{"compound": "titanium vanadium sulfide Ti₇VS₂₄", "space_group": "Cm, no. 8", "method": "r²SCAN+rVV10", "volume [Å³/atom]": 18}
{"compound": "pyrochlore Sn₂Nd₂O₇", "method": "DFT-r2SCAN", "volume [Å³/atom]": 14}
{"compound": "Hf5N2", "space_group": "C2/c", "method": "DFT-r2SCAN", "volume [Å³/atom]": 16}
{"compound": "hafnium gallium nitride Hf₃GaN", "space_group": "Cmcm, no. 63", "method": "DFT-PBEsol", "volume [Å³/atom]": 16}
{"compound": "magnesium iron iridium fluoride Mg₈FeIr₇F₄₈", "space_group": "R3̄, no. 148", "method": "DFT-r2SCAN", "volume [Å³/atom]": 12}
{"compound": "Na₂YSnP₃O₁₂", "space_group": "Cc, no. 9", "method": "DFT-HSE06", "volume [Å³/atom]": 14}
{"compound": "lithium strontium phosphide LiSrP", "space_group": "P6₃/mmc, no. 194", "method": "r²SCAN+rVV10", "volume [Å³/atom]": 22}
{"compound": "Gd3InO", "space_group": "Pm-3m", "method": "r²SCAN+rVV10", "volume [Å³/atom]": 22}
{"compound": "Ba₃SiO₅", "space_group": "I4/mcm, no. 140", "lab value": "volume 16.62 Å³/atom (diffraction)", "method": "DFT-r2SCAN", "volume [Å³/atom]": 17}
{"compound": "Mo₈Cr intermetallic", "space_group": "I4/mmm, no. 139", "method": "r²SCAN+rVV10", "volume [Å³/atom]": 15}
{"compound": "CePtZn", "space_group": "Pnma", "method": "DFT-r2SCAN", "volume [Å³/atom]": 21}
{"compound": "Sr₅Al₆ intermetallic", "space_group": "P6̄m2, no. 187", "method": "DFT-r2SCAN", "volume [Å³/atom]": 29}